DFT results

Within GW (G0W0 from PBE), zinc-blende SnC (space group F-43m) is found to have a calculated minimum direct energy gap of 1.280 eV.
Within MACE-MPA-0 (machine-learned potential), rhombohedral barium titanate is found to have an atomic volume of 13 Å³ per atom. When it is measured, the volume is 12.85 Å³/atom (diffraction).
Within PBEsol, AlCuPt<sub>2</sub> (space group P4/mmm) ([001] axis strained by +3.6%, remaining dimensions unchanged) is found to have a ⟨d<sub>NN</sub>⟩ of 2.679 Å, a minimum first-shell coordination distance d<sub>min</sub> of Cu of 2.679 Å and a longest Cu–neighbour distance in the first coordination sphere of 2.789 Å.
Within PBEsol, ordered GaP<sub>0.5</sub>Sb<sub>0.5</sub> (space group P-4m2) is found to have a lowest optical phonon frequency at Γ (imaginary shown as negative) of 66.79 cm⁻¹.
Within r²SCAN, ordered Ge<sub>0.25</sub>Si<sub>0.75</sub>O<sub>2</sub> (space group P-4) is found to have an a-axis lattice constant of 4.941 Å, a lattice constant c of 7.423 Å, a density of 2.610 g/cm³, a ⟨d<sub>NN</sub>⟩ of 1.627 Å, a minimum first-shell coordination distance d<sub>min</sub> of O of 1.617 Å and a longest O–neighbour distance in the first coordination sphere of 1.731 Å.
CaMn2Al2O7 (space group C2/c) was studied in PBE+U, where its heat of formation equals -2.7 eV per atom.
Within LDA, zinc-blende iron(II) oxide (remark: not the ground state) is found to have a magnetization M of 2.0 μ_B/atom.
Si<sub>2</sub>GeO<sub>6</sub> (space group C222) (+2% biaxial strain parallel to (100), zero out-of-plane strain) was studied in PBEsol, where its ⟨d<sub>NN</sub>⟩ equals 1.644 Å, its minimum first-shell coordination distance d<sub>min</sub> of Ge equals 1.748 Å and its longest Ge–neighbour distance in the first coordination sphere equals 1.748 Å.